DFT results

Compound, Space group, Method, V/N [Å³ per atom], experiment
SmPd2P2, I4/mmm, r2SCAN, 17, -
Sc₃MgNi₂Ag, "P4/nmm, #129", r2SCAN, 18, -
Rb2SiF6, Fm-3m, r2SCAN, 16, -
beryllium hydroxide (Be(OH)₂), "Aea2, #41", r2SCAN+rVV10, 7, "Be(OH)2 (P212121): volume 7.36 Å³/atom (5 K, diffraction)"
Nd2AuSi3, Imm2, r2SCAN, 21, -
Y5Ni2Pb, Cmcm, r2SCAN, 25, -
LaYCu4, Immm, r2SCAN, 19, -
ScTe2, P-3m1, r2SCAN+D4, 31, -